Simulation summary

Formula & Symmetry & Method & Volume [Å³ per atom] & measured \\
\hline
FePd13 & C2/m, No. 12 & r2SCAN meta-GGA & 15 & - \\
Tb2RhAl4Si2 & I4/mmm & r2SCAN meta-GGA & 19 & - \\
Gd11YAl20O48 & F222 & r2SCAN meta-GGA & 11 & - \\
A15 Ta3Au & - & r2SCAN meta-GGA & 18 & volume = 17.78 Å³/atom (diffraction) \\
CeOsPN & P4/nmm & r2SCAN meta-GGA & 16 & - \\
Ga4As3P & P-43m, No. 215 & r2SCAN meta-GGA & 22 & - \\
Zr2Al3 & Fdd2, No. 43 & r²SCAN+rVV10 & 19 & - \\
Ga4SnS7 & Pc, No. 7 & r²SCAN+rVV10 & 23 & volume = 22.91 Å³/atom (293 K, diffraction) \\
Ti7VF24 & P-1, No. 2 & r²SCAN+U & 14 & - \\
Ho2CuS & Cmcm, No. 63 & r2SCAN meta-GGA & 21 & - \\
LiGd5 & Pmma, No. 51 & r2SCAN meta-GGA & 32 & - \\
Ti35W & P-6m2 & r2SCAN meta-GGA & 17 & - \\